Computed values

Calculations on TiNb2Al9 [Fmmm] with PET-MAD-S 1.6 (machine-learned potential) yield an atomic volume of 15.7 Å^3/atom.
Measurements on ScVO4 (I41/amd) find a highest zone-centre phonon of 914.2 cm⁻¹ (powder, Raman). With PBEsol, we obtain for zircon-type ScVO4 [I41/amd] (remark: without LO-TO splitting) a highest-frequency Γ mode without LO–TO splitting of 924 cm-1.